First-principles data

Calculations on ordered In0.5Al0.5Sb (space group #216) with DFT (PBEsol) yield an energy of formation of -0.1 eV/atom.
With DFT (LDA), we obtain for SbB3N4 (space group Amm2) a density of states within about 0.4 eV of the Fermi level of 0.231 states/eV per atom.
With DFT (PBE), we obtain for Na2PtC2 (space group #164) a shear modulus (Hill average) of 23.79 GPa, a Young's modulus (Hill average) of 61.68 GPa, an elastic constant C11 of 46.46 GPa, an elastic constant C12 of 18.34 GPa and an elastic constant C13 of 13.76 GPa.
With DFT (PBE), we obtain for Hf2SnGeO8 (space group Immm) a longest distance from Sn to its first shell of neighbours of 2.122 Å.
With DFT (PBE), we obtain for beta-quartz germania a mean electron mass of 0.38 m_e.
With hybrid DFT (HSE06), we obtain for TiClF (space group #194) a calculated band gap of 0.0 eV.
With DFT (PBE), we obtain for ZrNb3Si4 (space group #25) a calculated band gap of 0.0 eV.
With PET-OMat-S (machine-learned potential), we obtain for TaVN2 (space group #174) (+5.4% shear, axes [1-100] and [11-20]) an energy relative to the unstrained cell of 12.16 meV/atom and a shear stress of 6.830 GPa.
With PBEsol+D3(BJ), we obtain for magnesium tin nitride (space group #156) a volume of 14 Å³/atom.
With PET-MAD-S 1.6 (machine-learned potential), we obtain for PtPdSi2 (space group #11) a volume of 15 Å³/atom.
With MS2, we obtain for orthorhombic tridymite (silica) (space group #20) a calculated smallest direct gap of 6.064 eV. When SiO2 (P42/mnm) is measured, the optical gap is 8.75 eV (single crystal, 290 K, optical absorption threshold).
With vdW-DF-C09, we obtain for WOS (space group #65) a volume of 14 Å³/atom.
Calculations on Pb3GeO4 (space group Cm) (on the lattice of Sn3GeO4) with rev-vdW-DF2 yield a mean distance to the nearest neighbour of 2.150 Å and a mean distance from the Pb site to its 4 nearest neighbours of 2.372 Å.
With DFT (LDA), we obtain for W7Co (space group #229) (remark: doubtful) a volume of 15 Å³/atom.
Calculations on Sn2Si4CGe5 (space group #156) with DFT (PBEsol) yield an energy of formation of 0.3 eV/atom.
Calculations on K4PbI6 (space group Pbam) (+3% uniaxial strain along [001]) with DFT (PBEsol) yield a longest distance from Pb to its first shell of neighbours of 3.225 Å and a mean transverse strain of -0.733 %.